DFT results

* Ge, (001) surface plane, 5.8 Å layer with hydrogen surface passivation: PBE IP 5.13 eV
* 4H-SnSe2, sheet, 3 monolayers: r2SCAN+D3(BJ) (remark: doubtful) IP 6.19 eV
* Li2AlGa2As (P3m1), (11-20) surface plane, 4.3 Å thin film: PBEsol IP 3.62 eV
* rock salt MgS, (001) surface plane, 10.4 Å thin film: r²SCAN IP 5.82 eV
* GeSi2 (C2/m), (010) surface, 7.8 Å film, hydrogen-capped: PBEsol IP 4.62 eV
* TlGaSe2 (I4/mcm), (100) surface plane, 15.6 Å thin film: r²SCAN IP 5.67 eV
* AlGaAs2 (P3m1), (11-20) surface plane, 8.0 Å thin film: PBE+D3(BJ) IP 5.28 eV
* In3Sb3SeS5Te3, sheet: LDA (remark: doubtful) IP 6.08 eV
* scheelite-type NaReO4, (001) surface plane, 8.7 Å thin film: r²SCAN IP 8.43 eV
* InAlS3 (R-3), (10-10) surface plane, 7.3 Å thin film: PBE IP 6.38 eV
* CdZnTe2 (R3m), (11-20) surface plane, 6.8 Å thin film: PBE IP 5.28 eV
* Sb2Se3 (Pnma), sheet, 1 layer: r2SCAN+D3(BJ)-ATM IP 5.34 eV; vs observed: Sb2Se3 (orthorhombic, Pbnm setting, Pnma): ionisation energy = 5.13 eV ((100) face, XPS valence band edge and secondary electron cut-off)
* MgZnO2 (P3m1), (11-20) surface plane, 6.5 Å thin film: PBEsol IP 5.81 eV
* h-MgO (P6_3/mmc), (10-10) surface plane, 15.2 Å thin film: PBE IP 5.23 eV; vs observed: MgO (Fm-3m): ionisation energy = 9.1 eV (UPS)
* NaLiSb2Se4 (Cm), (010) surface, 11.5 Å film: HSE06@PBE IP 5.05 eV
* orthorhombic Bi2Se3, sheet, 1-layer: optB88-vdW IP 5.76 eV
* 2H-SnS2 (P-3m1), sheet, 2 layers: PBE+D3(BJ) IP 6.72 eV; vs observed: SnS2 (P-3m1): ionisation energy = 6.44 eV (single crystal, 300 K, slight surface contamination, possible band bending, XPS)
* HfZrS2Se2 (Cm), sheet, 2 monolayers: LAK IP 6.14 eV
* SnPb2S3 (I4/mmm), (110) surface plane, 11.9 Å thin film: HSE06@PBE IP 4.70 eV
* InI (Cmcm), sheet, 3 monolayers: PBE0@PBE IP 5.34 eV
* akimotoite (MgSiO3) (R-3), (0001) surface plane, 9.1 Å thin film: PBE IP 5.15 eV
* InGaAlAs3 (Imm2), (100) surface, 6.2 Å film: PBEsol IP 5.00 eV
* Cd3HgZnTe5 (Cm), (010) surface plane, 4.5 Å thin film: PBEsol IP 5.29 eV
* rock-salt KCl (Fm-3m), (110) surface, 11.0 Å film: PBEsol IP 5.80 eV; vs observed: KCl (Fm-3m): ionisation energy = 8.6 eV (slow-electron absorption)